Calculated properties

Co₆NiPt in P4/mmm (superlattice, 1/1 stacking) was studied in DFT-PBEsol, where its net magnetization equals 1.37 μB/atom.
Within optB88-vdW, YLuH2ClI3 in P3m1 (1 + 1 superlattice) (remark: doubtful: it includes the strain energy of another functional's geometry) is found to have an E_form of -1.60 eV atom⁻¹.
NbWC2 in Pmm2 (3 + 3 superlattice) was studied in PBEsol+DMFT, where its max. long-lived d moment (PM state) equals 0.121 μ_B, its largest instantaneous d-shell moment m_inst equals 1.656 μ_B and its ratio of the quasiparticle effective mass to the band mass equals 1.041.
Within hybrid DFT (HSE06), La₄MgAgPb₂ in P4/nmm (superlattice, 2/2 stacking) is found to have a density of states N(E) averaged over approximately EF ± 0.4 eV of 0.647 states/eV per atom.
Within hybrid DFT (HSE06), FrKAgAuTe₂ in P-3m1 (superlattice, 2/2 stacking) is found to have a theoretical bandgap of 0.23 eV.
La₂AlFeO₆ in Fm-3m (superlattice, 1/1 stacking) was studied in DFT (LDA) (remark: doubtful), where its E_form equals -3.22 eV atom⁻¹.
ZnSiO₃ (zinc metasilicate) in R3c was studied in DFT-PBEsol, where its E_form equals -2.18 eV atom⁻¹. As measured, ZnSiO3 (phase not stated) has a formation enthalpy of -294.6 kcal/mol (298 K).
LaI₃ (lanthanum(III) iodide) in P6₃/m was studied in DFT (r2SCAN), where its E_form equals -1.94 eV atom⁻¹. Experimentally, LaI3 (Cmcm) has a formation enthalpy of -699 kJ/mol (298 K).
Within DFT (LDA), a sheet of InGaSe2 (two layers, turned 180°, Se over Se) is found to have an interlayer binding energy of the bilayer of 0.072 J m⁻².
BaSrAt₄ in P-3m1 (superlattice, 2/2 stacking) was studied in HSE06+D3, where its atomic volume equals 52.9 Å³ per atom.
PdCd4Au2 in P-4m2 was studied in DFT-PBEsol, where its atomic volume equals 19.4 Å³ per atom.
Within DFT (r2SCAN), La2Lu2Si2O in I4/mmm is found to have an E_form of -1.48 eV atom⁻¹.
MnCoFe2Al8 in P4/mmm (1 + 1 superlattice) was studied in DFT (r2SCAN), where its density of states N(E) averaged over approximately EF ± 0.4 eV equals 0.291 states/eV per atom, its spin polarization near EF equals -25.45 % and its largest local magnetic moment (spin contribution) equals 2.833 μ_B.
Within SevenNet-0 (machine-learned potential), Ti3SnN in Cmcm is found to have an atomic volume of 15.3 Å³ per atom.
MoPdPt in Cmmm (1 + 1 superlattice) was studied in hybrid DFT (HSE06), where its theoretical bandgap equals 0.00 eV.
Ti2GaC MAX phase in P63/mmc was studied in DFT (r2SCAN), where its lattice parameter a equals 3.071 Å, its c equals 13.36 Å, its mass density equals 5.400 g cm⁻³, its mean NN distance equals 2.288 Å and its mean interatomic distance between carbon and its 6 nearest neighbouring atoms equals 2.110 Å. Measurements on it find a = 3.063, c = 13.312 Å (single crystal, X-ray diffraction).
Mn2FeGe in F-43m was studied in DFT (r2SCAN) (remark: doubtful: the average over energy may be far from the value at the Fermi level itself, and can even change the other way), where its spin polarization near EF equals -12.91 %.
TaMoC2 in P-6m2 (1 + 1 superlattice) was studied in hybrid DFT (HSE06), where its theoretical bandgap equals 0.00 eV.
Ta₄MoWFe₂ in P4/mmm (superlattice, 1/1 stacking) was studied in MACE-MPA-0 (machine-learned potential), where its atomic volume equals 15.8 Å³ per atom.
Within PET-MAD-S 1.6+D3(BJ) (machine-learned potential), Rb₂Zn₂AsP in P-3m1 (superlattice, 2/2 stacking) is found to have an E_form of -0.57 eV atom⁻¹.
Within PET-MAD-S 1.6 (machine-learned potential), V₄C₂SnGe in P-6m2 (superlattice, 1/1 stacking) is found to have an atomic volume of 12.5 Å³ per atom.
PbTiS₃ in Pm-3m was studied in PET-MAD-S 1.6 (machine-learned potential), where its E_form equals -1.01 eV atom⁻¹.
Within rMS-RPBEl, Co₄NiAg in Amm2 is found to have a theoretical bandgap of 0.00 eV.
NaTmS₂ in R-3m was studied in rMS-RPBEl, where its theoretical bandgap equals 0.00 eV.
Within hybrid DFT (HSE06), Pd2B in Pnnm is found to have a density of states N(E) averaged over approximately EF ± 0.4 eV of 0.211 states/eV per atom, an arithmetic mean of the Voigt and Reuss shear moduli of 56.05 GPa, an aggregate Young's modulus Y (VRH) of 152.8 GPa, a νH of 0.363, a polycrystalline P-wave velocity of 5.147 km/s and an aggregate shear-wave velocity VS of 2.385 km/s.
TiNbMoRu₄Ag in P4mm (superlattice, 2/2 stacking) was studied in DFT (r2SCAN), where its atomic volume equals 15.1 Å³ per atom.
MoAs₂ (molybdenum diarsenide) in P6₃/mmc was studied in DFT-PBEsol, where its E_form equals -0.16 eV atom⁻¹.
Within SevenNet-l3i5 (machine-learned potential), ZrNi₂Si₂ in I4/mmm is found to have an atomic volume of 13.8 Å³ per atom. Experiment gives it a volume of 13.61 Å³/atom (diffraction).
Within DFT-PBEsol, LiPdAu in P-4m2 (superlattice, 2/2 stacking) is found to have an atomic volume of 17.5 Å³ per atom.
α-platinic oxide in P-3m1 was studied in RPA@r2SCAN, where its E_form equals -0.49 eV atom⁻¹. Experiment gives PtO2 (phase not stated) a formation enthalpy of -133.3 kJ/mol, or -0.4605 eV/atom.
Within DFT-PBEsol, L10 TaIr is found to have an E_form of -0.58 eV atom⁻¹.
Within DFT-PBEsol, Y2Co4SiGe in C2/m (2 + 2 superlattice) is found to have an atomic volume of 15.2 Å³ per atom.